1. SrMgSe₂ [P4/mmm]: r2SCAN meta-GGA E_f -1.7 eV atom⁻¹
2. LaScSi₂O₇ [C2], under 8 GPa pressure: PBE0 theoretical E_gap 7.6 eV
3. ScInN₂ [R3̄m]: r2SCAN meta-GGA E_f -1.0 eV atom⁻¹
4. Sn [Pm3̄m], R3̄m starting geometry: MS2 (remark: doubtful: it includes the strain energy of another functional's geometry) energy per atom referenced to the Pm3̄m structure -17.66 meV per atom
5. MgTiInC [P6̄m2]: SevenNet-l3i5 (machine-learned potential) elastic tensor component C44 12.95 GPa, Poisson's ratio (Voigt–Reuss–Hill average) 0.323, speed of sound (longitudinal, polycrystalline) 4.668 km/s, aggregate shear-wave velocity VS 2.389 km/s, Debye characteristic temperature from elastic data 312.2 K
6. Pb2AlTaO6 [P4/mmm], +1% biaxial strain in the (001) plane: GW (G0W0@PBE) theoretical E_gap 2.7 eV
7. Cs₂CuF₄ [I4/mmm]: DFT (PBE) crystallographic density Dx 4.813 g/cm³, mean NN distance 2.328 Å, unit cell dimension a 4.387 Å, length of lattice vector c 14.53 Å, mean bond length between the Cu site and its 6 nearest neighbours 2.113 Å; vs observed: a = 4.408, c = 14.03 Å (K2NiF4 type)
8. Sc₂Ge₂Te₅ [P3̄m1]: PET-OMat-S (machine-learned potential) (remark: doubtful: it includes the strain energy of another functional's geometry) E_f -0.7 eV atom⁻¹
9. YPS₄ [I4̄]: DFT (PBE) (remark: without LO-TO splitting) highest optical phonon frequency at Γ 531 cm-1
10. Ag₃NbS₄ [P4̄3m]: PET-MAD-S 1.6 (machine-learned potential) atomic volume 28 A^3/atom
11. WMo₂TiSe₈ [P6̄m2]: GFN1-xTB (tight binding) atomic volume 20 A^3/atom
12. B₃N₂P [Imm2]: r2SCAN meta-GGA E_f -0.6 eV atom⁻¹
13. VCu₂Sn [Ama2]: MACE-MPA-0 (machine-learned potential) E_f 0.1 eV atom⁻¹
14. PdNi₃Ge₂Si₂ [Pm]: PET-OMat-S (machine-learned potential) lowest zone-centre optic mode frequency (negative when imaginary) 111.1 cm-1
15. YTe [P6̄m2]: revPBE electronic density of states near the Fermi level (within about 0.2 eV) 1.368 states/eV per atom, Fermi velocity averaged over the Fermi surface 2.653 10⁵ m/s
16. Fe₅Ni₂ [C2/m]: EAM (force field) atomic volume 11 A^3/atom
17. MgBeS4 [P21/c]: PET-OMAD-S (machine-learned potential) B0 77 GPa
18. Sr3NBi [Pm-3m]: PBE+D3(BJ) B0 45 GPa
19. MgGePb₂N₄ [I4̄]: DFT-LDA (remark: doubtful: the average over energy may be far from the value at the Fermi level itself, and can even change the other way) electronic density of states near the Fermi level (within about 0.2 eV) 0.135 states/eV per atom
20. MgZnO₂ [R3̄m]: WC theoretical smallest valence-to-conduction band gap at the same k-point 2.917 eV; vs observed: MgZnO2 (alloy, P63mc): band gap 4.5 eV (film)
21. Ta₃VSe₁₀ [Pm], under 5 GPa pressure: DFT-LDA electronic density of states near the Fermi level (within about 0.4 eV) 0.449 states/eV per atom
22. GeS, ultrathin sheet: DFT (PBEsol) harmonic average of the effective mass of holes over crystal directions 0.187 m_e
23. NbMoV₂O₈ [Pmmm]: DFT (PBEsol) electronic density of states near the Fermi level (within about 0.4 eV) 0.536 states/eV per atom, electron spin polarization in an energy window around EF 56.04 %, maximum atom-resolved spin moment 1.544 μ_B
24. Sn₄SiGe₃ [Pm]: DFT (PBEsol) electronic density of states near the Fermi level (within about 0.2 eV) 0.124 states/eV per atom